DFT (PBEsol) gives the neutral Co vacancy (V_Co) in NiCo2S4 (#141) (28-atom cell) a density of states within about 0.4 eV of the Fermi level of 0.644 states/eV per atom.
rev-vdW-DF2 predicts that P replacing S (P_S) (next to 3 Ta) in TaMoS2Se2 (#156) (1 in 8) has a density of states within about 0.4 eV of the Fermi level of 0.365 states/eV per atom.
rVV10 gives Si6C5Ge (#1) a density of states within about 0.4 eV of the Fermi level of 0.083 states/eV per atom.
DFT (PBE) predicts that AlB2-type HfB2 has a density of states within about 0.4 eV of the Fermi level of 0.091 states/eV per atom.
DFT (PBE) predicts that neutral H at an interstitial site (H_i) in rutile RuO2 (24-atom cell) has a density of states within about 0.4 eV of the Fermi level of 0.590 states/eV per atom.
DFT (PBE) gives neutral N at an interstitial site (N_i) in SrCa3Pb12 (#229) (32-atom cell) (remark: doubtful) a density of states within about 0.4 eV of the Fermi level of 0.625 states/eV per atom.
DFT (PBEsol) predicts that PtAg (P-6m2) (remark: doubtful) has a density of states within about 0.4 eV of the Fermi level of 0.491 states/eV per atom.
DFT (r2SCAN) gives NbWS3Se (#156) (remark: doubtful) a density of states within about 0.4 eV of the Fermi level of 0.372 states/eV per atom.
DFT (r2SCAN) gives HfZrN2 (P-6m2) a density of states within about 0.4 eV of the Fermi level of 0.249 states/eV per atom.
Measurements on YMn6Sn6 (P6/mmm) find an ordered moment of 2.25 μB (for Mn, 2 K, neutron diffraction). revPBE predicts that YMn6Sn6 (#191) has a density of states within about 0.4 eV of the Fermi level of 0.579 states/eV per atom, a spin polarisation near the Fermi level of -17.88 % and a largest spin moment on one atom of 2.402 μB.
DFT (PBEsol) predicts that a neutral Ni vacancy (site 2 of 2) in Ni3Si (P4/mmm) (under +2% of biaxial strain in the (001) plane, 32-atom cell) has a density of states within about 0.4 eV of the Fermi level of 0.556 states/eV per atom.
DFT (PBEsol) gives Fe replacing Ru (Fe_Ru) (next to 8 Al and 2 Co) in Ru2CoCuAl8 (#123) (1 in 8) a density of states within about 0.4 eV of the Fermi level of 0.423 states/eV per atom.